orthorhombic Ba3Sb2O (space group Cmcm, #63)
functional: r2SCAN+rVV10
formation energy: -1.7 eV/atom

rhombohedral Fe6AlGe (space group R-3m, #166)
functional: DFT (r2SCAN)
computed energy gap: 0.0 eV

monoclinic In32IrS31 (space group Cm, #8)
functional: DFT (r2SCAN)
average volume per atom: 24 Å3/atom

1T-CrTe2 (space group P-3m1, #164)
functional: r2SCAN+U+rVV10
formation energy: -0.2 eV/atom

monoclinic Ba2Cu2S3 (space group C2/m, #12)
functional: r2SCAN+rVV10
hydrogenic acceptor ionization energy E_A: 216.2 meV
effective acceptor Bohr radius a_A: 3.2 Å
donor level depth E_C − E_D (hydrogenic model): 58.4 meV
effective donor Bohr radius a_D: 11.4 Å
static relative permittivity ε_r screening a point charge: 10.9

beta-Li2TiO3 (space group C2/c, #15)
functional: hybrid DFT (HSE06)
computed energy gap: 4.9 eV

chalcopyrite ZnSnAs2
functional: r2SCAN+rVV10
magnetic moment: 0.0 μB per atom

orthorhombic Mg2Pd5Sb (space group Pbam, #55)
functional: DFT (r2SCAN)
magnetic moment: 0.0 μB per atom

orthorhombic Rh2B (space group Pnma, #62)
functional: DFT (r2SCAN)
magnetic moment: 0.0 μB per atom

Mg8V5O16 (space group P-1)
functional: hybrid DFT (HSE06)
computed energy gap: 1.9 eV

trigonal EuGeBr (space group P-3m1, #164)
functional: r2SCAN+rVV10
remark: the magnetic order is undecided
maximum local magnetic moment: 6.80 μ_B
magnetization: 0.95 T
magnitude of the spin polarisation of the Fermi-level density of states: 85 %
lowest energy among non-FM spin configurations, referenced to FM: 0.0 meV per magnetic atom

triclinic BiPd2O4 (space group P-1, #2), neutral oxygen-site vacancy, oxygen chemical potential at its upper limit
functional: DFT (r2SCAN)
defect formation energy: 1.9 eV

FeTe2 (space group Pnnm)
functional: LAK
average volume per atom: 28 Å3/atom

orthorhombic Na7Sr8CaMn8H48 (space group F222, #22)
functional: hybrid DFT (HSE06)
computed energy gap: 0.9 eV

rhombohedral Bi3ScS6 (space group R-3, #148), substitutional iron on the scandium site
functional: r2SCAN, against HSE06's band edges
donor depth below E_c: 1.85 eV
acceptor ionisation energy (E_A − E_V): 1.44 eV
trap depth of the deepest defect level, relative to the nearest band edge: 1.00 eV

monoclinic Sb2Se3 (space group P2_1/c, #14)
functional: r2SCAN+rVV10
formation energy: -0.3 eV/atom
observed: Sb2Se3 (Pnma): formation enthalpy -128 kJ/mol (at 298.15 K, by direct synthesis calorimetry)

monoclinic MgCoP4O12 (space group C2/c, #15)
functional: r2SCAN+U
G: 44 GPa
E: 108 GPa

orthorhombic UVC2 (space group Pnma, #62)
functional: DFT (r2SCAN)
average volume per atom: 12 Å3/atom

rhombohedral DyUN2 (space group R-3m, #166)
functional: DFT (r2SCAN)
formation energy: -1.8 eV/atom

hexagonal Ni2Ge (space group P6_3/mmc, #194)
functional: DFT (r2SCAN)
average volume per atom: 12 Å3/atom

orthorhombic Ag2O3 (space group Fdd2, #43)
functional: HSEsol
computed lowest direct bandgap: 2.16 eV
computed fundamental gap including spin–orbit effects: 1.89 eV
volumetric mass density: 7.21 g/cc
decomposition energy (negative if stable): 230 meV atom⁻¹
observed: density 7.084 g/cm³

HfSnF6 (space group Fm-3m)
functional: r2SCAN0
computed energy gap: 6.8 eV

tetragonal ZnBeTe2 (space group P-4m2, #115)
functional: hybrid DFT (HSE06)
computed lowest direct bandgap: 2.81 eV
computed fundamental gap including spin–orbit effects: 2.24 eV

C15 CaIr2
functional: DFT (r2SCAN)
elongation of the equilibrium crystal shape: 1
flatness of the crystal's equilibrium form: 1
fraction of the Wulff shape covered by the predominant {hkl} family: 40 %
weighted surface energy γ̄ (Wulff shape): 1.776 J m-2
formation energy at a particle size of 5 nm: -0.280 eV/atom
sphericity (Wulff construction): 0.97

MoSe11F72 (space group P-3)
functional: optB86b-vdW
formation energy: -1.7 eV/atom

orthorhombic CaZrO3 (space group Cmcm, #63)
functional: DFT (r2SCAN)
volumetric mass density: 4.55 g/cc
decomposition energy (negative if stable): 35 meV atom⁻¹
energy of cohesion: 6.82 eV/atom
observed: CaZrO3 (perovskite type, Pnma): density 4.621 g/cm³ (X-ray cell volume)

Cu2Ga2TeS3 (space group C2), (20-1) surface
functional: HSE06, as a correction to r2SCAN+rVV10
ionization energy (HSE06): 5.74 eV
depth of the HSE06 conduction band minimum below the vacuum level: 3.93 eV

tetragonal Zn15Be16SnTe32 (space group I-4m2, #119), (112) facet
functional: DFT (r2SCAN)
surface energy γ: 0.6 J m-2

double perovskite Sr2AlTaO6 (space group Fm-3m, #225)
functional: DFT (r2SCAN)
volumetric mass density: 6.74 g/cc
decomposition energy (negative if stable): -55 meV atom⁻¹
energy of cohesion: 6.59 eV/atom

trigonal Na2ReBr6 (space group P-31m, #162)
functional: r2SCAN+rVV10
sliding energy barrier: 1.09 meV Å⁻²
barrier height for layer gliding (at the higher-barrier gap where there are two): 1.09 meV Å⁻²

La12Y11InO24(O2)12 (space group Cm)
functional: DFT (r2SCAN)
K_0: 141 GPa

orthorhombic KPbBi (space group Imm2, #44)
functional: r2SCAN+rVV10
volumetric mass density: 7.07 g/cc
decomposition energy (negative if stable): 6 meV atom⁻¹
energy of cohesion: 2.54 eV/atom
DOS(E_F): 0.19 per eV per atom